At the revPBE+D3 level, triclinic disilver dimolybdate shows a V/N of 13.5 Å³ per atom. Experimentally, it has a volume of 13.36 Å³/atom (diffraction). At the MS2 level, dinickel silicide (space group #62) shows a V/N of 10.6 Å³ per atom. Experiment gives Ni2Si (Pnma) a volume of 10.92 Å³/atom (diffraction).